Simulation summary

At the DFT-PBE level, a Sb-for-Ge substitution (site 2 of 5) in Ge₅Si₅C₂ [Pm] (1 in 20) (remark: doubtful: it includes the strain energy of another functional's geometry) shows a substitutional energy of 0.43 eV.
According to DFT-PBEsol, a (112̄0)-oriented surface of TiMoN₂ (titanium molybdenum nitride) [P6̄m2] (5.7 Å film) has a surface energy of 2.96 J m-2.
At the DFT-PBEsol level, a (001)-oriented surface of manganese disulfide [Fd3̄m] (4.7 Å film) shows a magnetic moment of 0.56 μ_B/atom.
At the DFT-PBE level, the (111) surface of Fe [Fm-3m] (3.9 Å film) shows a surface energy of 2.54 J m-2. Measurements on Fe (phase not stated) find a mean surface energy of 1.95 J/m² (crystal-vapor).
At the DFT-PBE level, potassium tellurite [P3̄] shows a harmonic average of the effective mass of holes over crystal directions of 2.139 m0.
At the DFT-PBE level, Ta₂TiC₃ (tantalum titanium carbide) [Immm] shows a ΔHf of -0.79 eV/atom.
According to DFT-PBE, the (110) surface of Sc3Al2N5 [I4/mmm] (6.5 Å film) (remark: doubtful: it includes the strain energy of another functional's geometry) has a surface energy of 1.00 J m-2.
According to DFT-PBEsol, a (010)-oriented surface of AgBiO₂ (silver bismuth oxide) [C2/m] (8.8 Å film) has a valence band maximum below the vacuum level of 4.63 eV.
At the DFT-PBEsol level, the (010) surface of Nb2AsP [Imm2] (8.5 Å film) shows a DOS within ~0.2 eV of EF of 0.719 states/eV per atom.
According to optB88-vdW, AlIn₃Sb₂Bi₂ [Fmm2] has a cell volume per atom of 30.6 Å³ per atom.
At the PW91 level, BaMoP2O8 [C2/m] shows a DOS within ~0.4 eV of EF of 0.234 states/eV per atom, a spin polarization near the Fermi level of 99.87 % and a highest spin magnetic moment among all atomic sites of 1.638 Bohr magnetons. In the lab, BaMoP2O8 (C2/m) shows an ordered moment of 1.42 μB (for Mo, with a calculated covalent form factor, at 1.5 K, by neutron diffraction, on a powder).
According to DFT-PBEsol, magnesium [Cmcm] has a density of 1.794 g/cm^3, a mean nearest-neighbour (NN) spacing of 3.163 Å and a mean nearest-neighbour (NN) distance of magnesium for a coordination number of 12 of 3.169 Å. As measured, Mg (phase not stated) has a density of 1760 kg/m³ (150 K).
According to DFT-PBE, Ge₅Si₇ [P1] has a calculated width of the largest electronic gap close to EF of 0.543 eV and a calculated electronic gap between occupied and empty levels of 0.543 eV.
According to PET-OMAD-S (machine-learned potential), the (11-20) surface of CdS [P63/mmc] (11.5 Å film) has a surface energy of 0.41 J m-2.
According to DFT-PBEsol, a (0001) film of Gd2O3 (about 12 Å thick, with Se for the outermost O) has a mean nearest-neighbour (NN) spacing of 2.458 Å, a distance between the outermost atomic planes of 12.01 Å and a minimum distance d_min from a substitution site to any atom in the rest of the slab of 2.698 Å.
According to DFT-PBEsol, a (112̄0)-oriented surface of Pb₄SnSe₅ (lead tin selenide) [R3̄m] (8.6 Å film) has an E_vac − E_CBM of 3.76 eV.
According to DFT-PBEsol, a neutral Se-on-S antisite defect (site 3 of 5) in a sheet of Sn₃TiS₇Se (36-atom cell) has a valence band maximum below the vacuum level of 6.39 eV.
At the hybrid DFT (HSE06) level, a (112̄0)-oriented surface of InGaSb₂ (indium gallium antimonide) [P3m1] (6.7 Å film) shows a valence band maximum below the vacuum level of 5.27 eV.
According to DFT (r2SCAN), a (100)-oriented surface of intermetallic VRh₂Sn [I4/mmm] (8.0 Å film) (remark: doubtful) has a workfunction of 4.28 eV.
According to DFT-PBE, zinc orthotellurate [R3] (remark: doubtful) has a calculated width of the largest electronic gap close to EF of 1.500 eV.
At the HSEsol level, the (11-20) surface of InAl2P3 [P3m1] (5.9 Å film) shows a valence band maximum below the vacuum level of 6.05 eV.
According to DFT-PBEsol, a (110) film of RuNiAl2 (about 10 Å thick, with Cu for the outermost Al) has a mean nearest-neighbour (NN) spacing of 2.456 Å, a distance between the outermost atomic planes of 8.299 Å and a minimum distance d_min from a substitution site to any atom in the rest of the slab of 2.473 Å.
At the DFT (r2SCAN) level, a (100)-oriented surface of In₂Al₃P₅ (indium aluminum phosphide) [Imm2] (8.0 Å film) shows a surface energy of 0.87 J m-2.
At the r2SCAN+rVV10 level, a Pb-for-In substitution (site 2 of 3) in In₃Al₂N₅ (indium aluminum nitride) [R3m] (1 in 12) (remark: doubtful: the moment doesn't fit the electron count, so bands are partly filled on this k-mesh) shows a calculated width of the largest electronic gap close to EF of 0.299 eV and a calculated electronic gap between occupied and empty levels of 0.000 eV. In experiments on Al0.40In0.60N (alloy, P63mc), the optical gap is 2.3 eV (film, 298 K, apparent gap, high residual carrier concentration, optical transmittance).